Formula & Symmetry & Case & Theory & Remark & Result & experiment \\
\hline
TaLa$_{2}$KO$_{6}$ & P2$_{1}$/c & - & MACE-MPA-0 (machine-learned potential) & doubtful & lowest zone-center optical phonon frequency (negative if imaginary) -28.60 cm⁻¹ & - \\
Ga$_{3}$SbN$_{4}$ & Amm2 & at the lattice parameters of Ga$_{3}$AlN$_{4}$ & DFT (PBEsol) & - & calculated E$_{gap}$ 0.0 eV & - \\
cubic cesium tin tribromide & Pm$\bar{3}$m & +1% [110] uniaxial strain & PBE+D3(BJ) & - & m$_{e}$* 0.11 m_e & - \\
ordered Ge$_{0.25}$Si$_{0.75}$O$_{2}$ & C2 & - & DFT (PBE) & - & mean atomic volume 15 A^3/atom & - \\
TaTe$_{2}$ (tantalum ditelluride) & - & atomically thin sheet, +1.5% equibiaxial in-plane strain & r2SCAN meta-GGA & - & electronic density of states near the Fermi level (within about 0.2 eV) 0.878 states/eV per atom; energy difference ΔE with respect to the unstrained lattice 5.523 meV/atom; mean normal membrane stress (tension positive) 1.492 N/m & - \\
Ga$_{2}$Sc$_{2}$YN$_{5}$ & R$\bar{3}$m & - & HSE06 hybrid DFT & - & calculated E$_{gap}$ 2.1 eV & - \\
ZnCdHg2S2Te2 & P3m1 & +2% biaxial strain in the (0001) plane, other dimensions held & PET-OMat-S (machine-learned potential) & - & energy difference ΔE with respect to the unstrained lattice 6.645 meV/atom; mean in-plane stress (negative in compression) 1.700 GPa & - \\
Bi$_{2}$Sr$_{2}$Se$_{5}$ & P$\bar{3}$m1 & - & rev-vdW-DF2 & - & lowest zone-center optical phonon frequency (negative if imaginary) 27.35 cm⁻¹ & - \\
BiSbTe$_{3}$ & C2/m & - & DFT (PBE) & doubtful & electronic density of states near the Fermi level (within about 0.2 eV) 0.037 states/eV per atom & - \\
Ni$_{2}$CoFe & Pmma & at the lattice parameters of FePtNi$_{2}$ & DFT (PBE) & - & electronic density of states near the Fermi level (within about 0.2 eV) 0.845 states/eV per atom; spin polarization P close to the Fermi level -63.01 %; max. atomic spin moment m$_{s}$ 2.862 μ_B & - \\
BaI2 & P-3m1 & - & PBE+D3(BJ) & - & mean atomic volume 50 A^3/atom & BaI2 (Pnma): volume 42.18 Å³/atom (diffraction) \\
AlGa$_{3}$N$_{3}$As & P3m1 & - & DFT (PBEsol) & - & heat of formation -0.3 eV per atom & - \\
Mn2VPb2O8 & P21/m & - & PBE+U & - & max. atomic spin moment m$_{s}$ 4.530 μ_B & - \\
CoCd$_{2}$MgO$_{4}$ & Cm & -3% [001] uniaxial strain & DFT (PBEsol) & - & cell length a 5.912 Å; lattice parameter b 3.415 Å; lattice parameter c 10.81 Å; density 5.663 g/cm3; average nearest-neighbor distance ⟨d$_{NN}$⟩ 2.013 Å; minimum first-shell coordination distance d$_{min}$ of Cd 2.140 Å & - \\
HfGe$_{2}$SiO$_{8}$ & Pm & at the lattice parameters of HfTi$_{2}$SiO$_{8}$ & DFT (PBEsol) & - & m$_{e}$* 0.32 m_e & - \\
Au$_{2}$MgP & Cmcm & - & MACE-MPA-0 (machine-learned potential) & doubtful: it relaxed to a cell whose proportions differ from the given one's by over 8% & mean atomic volume 19 A^3/atom & - \\
ZrSrO$_{2}$I$_{2}$ & P4mm & - & PBE+D3(BJ) & - & m$_{e}$* 0.72 m_e & - \\
Cu$_{3}$PS$_{4}$ (copper thiophosphate) & Pm & - & r2SCAN meta-GGA & - & density 4.165 g/cm3; average nearest-neighbor distance ⟨d$_{NN}$⟩ 2.174 Å & - \\
PtIrSi$_{2}$ & Pmn2$_{1}$ & strained +3% in shear between [010] and [100] & DFT (PBE) & - & electronic density of states near the Fermi level (within about 0.2 eV) 0.129 states/eV per atom & - \\
MnGeS$_{2}$ & Pmmm & - & rSCAN & - & max. atomic spin moment m$_{s}$ 4.203 μ_B & - \\
CuNa$_{3}$I$_{4}$ & P$\bar{4}$3m & - & r2SCAN meta-GGA & - & static dielectric constant 5 & - \\
Co3NiTe4 & P2/m & - & MACE-MPA-0 (machine-learned potential) & - & mean atomic volume 18 A^3/atom & - \\
ordered In$_{0.25}$Sc$_{0.75}$N & Pmm2 & - & DFT (PBE) & - & mean atomic volume 14 A^3/atom & - \\
AuCoNdSi$_{3}$ & P$\bar{6}$m2 & - & DFT (PBE) & not the ground state & heat of formation -0.3 eV per atom & - \\